Simulation summary

When a (100) film of TiSi (about 10 Å thick, with V for the outermost Si) is calculated with vdW-DF2, the vacuum work function is 3.30 eV. We ran DFT (PBE) on tetragonal ZrHfN₂(110) (No. 123) (t_film = 4.5 Å) and found that its vacuum work function is 2.63 eV. When cubic AlNiReLu(110) (No. 216) (t_film = 4.4 Å) is calculated with DFT (PBEsol), the vacuum work function is 3.13 eV. When orthorhombic Sn₄Pt(001) (No. 68) (t_film = 9.6 Å) is calculated with DFT (PBE), the vacuum work function is 4.21 eV. When Sn4Pt (orthorhombic Sn4Pt, Ccce) is measured, the work function is 4.7 eV (film, (010) face, photoemission secondary electron cut-off). We ran DFT (PBEsol) on hexagonal MoNbN₂(11-20) (No. 187) (t_film = 4.3 Å) and found that its vacuum work function is 3.90 eV. When tetragonal gallium bismuthide(001) (No. 129) (t_film = 14.1 Å) is calculated with DFT (PBEsol), the vacuum work function is 4.35 eV. When the (001) surface of NiBi2 (C2/m) (10.9 Å film) is calculated with DFT (PBEsol), the vacuum work function is 4.08 eV. When the (001) surface of alpha-Sr2VO4 (I4/mmm) (18.8 Å film) is calculated with DFT (PBEsol), the vacuum work function is 1.86 eV. We ran DFT (PBE) on the (110) surface of ZnCdO2 (P4/mmm) (6.9 Å film) and found that its vacuum work function is 4.87 eV. When the (10-11) surface of AuAg2 (P-3m1) (4.8 Å film) is calculated with DFT (PBE), the vacuum work function is 4.87 eV. When tetragonal NiCo₂Fe(110) (No. 123) (t_film = 5.2 Å) is calculated with DFT (LDA), the vacuum work function is 4.79 eV. When orthorhombic VTiSi₄(010) (No. 38) (t_film = 5.2 Å) is calculated with DFT (PBEsol), the vacuum work function is 4.33 eV. When L10 PtPd(101) (t_film = 13.5 Å) is calculated with DFT (PBEsol), the vacuum work function is 5.60 eV. We ran DFT (PBE) on an ultrathin sheet of monoclinic MoNbS₄ (No. 8) (2L) and found that its vacuum work function is 6.07 eV. When cubic manganese selenide(001) (No. 225) (t_film = 5.2 Å) is calculated with DFT (PBEsol) (remark: not the ground state), the vacuum work function is 4.49 eV. We ran DFT (PBE) on orthorhombic TiGeSi(010) (No. 43) (t_film = 6.4 Å) and found that its vacuum work function is 3.74 eV. We ran DFT (PBEsol) on the (100) surface of rutile VO2 (P42/mnm) (4.6 Å film) and found that its vacuum work function is 5.44 eV. Measurements on VO2 (P21/c) find a work function of 4.81 eV. We ran vdW-DF2 on the (110) surface of TiWSi4 (F222) (8.1 Å film) and found that its vacuum work function is 4.28 eV. We ran PBE+U on the (100) surface of MgZnO2 (Cmmm) (15.7 Å film) and found that its vacuum work function is 5.84 eV. We ran PW91 on tetragonal LiInO(110) (No. 123) (t_film = 4.3 Å) and found that its vacuum work function is 3.79 eV. We ran SCAN on hcp copper(10-11) (t_film = 9.8 Å) and found that its vacuum work function is 4.66 eV. In experiments on Cu (fcc, Fm-3m), the work function is 4.65 eV (polycrystal, photoelectric). We ran DFT (PBEsol) on tetragonal tungsten disilicide(001) (No. 139) (t_film = 3.9 Å) and found that its vacuum work function is 4.52 eV. Measurements on WSi2 (I4/mmm) find a work function of 4.62 eV. When the (10-10) surface of MnZnSe2 (P-3m1) (13.0 Å film) is calculated with DFT (PBEsol), the vacuum work function is 5.04 eV. We ran vdW-DF-cx on a sheet of Hf3TaS3Se5 (Pm) (1 layer) and found that its vacuum work function is 5.23 eV. When an ultrathin sheet of monoclinic WNbS₄ (No. 8) (1-layer-thick film) is calculated with optB88-vdW, the vacuum work function is 6.14 eV. We ran DFT (PBE) on the (110) surface of TiPtSi (F-43m) (6.3 Å film) and found that its vacuum work function is 4.15 eV. When F at a substitutional site in a sheet of carbon (1-in-32 replacement) is calculated with hybrid DFT (HSE06), the vacuum work function is 4.94 eV. We ran rVV10 on a (001) film of Co (about 10 Å thick, with Cu for the outermost Co) and found that its vacuum work function is 4.87 eV. We ran DFT (PBE) on a (100) slab of Ga₃Ti (thickness ~8 Å, Si replacing the outermost Ga atoms) and found that its vacuum work function is 4.44 eV. We ran r²SCAN+SOC on tetragonal Pb₂SnCGe₂(100) (No. 119) (t_film = 8.3 Å) and found that its vacuum work function is 4.48 eV. We ran DFT (LDA) on hcp ruthenium(0001) (No. 194) (t_film = 17.2 Å) and found that its vacuum work function is 5.09 eV. In experiments on the (0001) surface of Ru (P63/mmc), the work function is 5.52 eV (single crystal, (0001) face, photoemission). We ran DFT (PBEsol) on the (100) surface of FeCoB2 (Pmn21) (9.0 Å film) and found that its vacuum work function is 5.15 eV.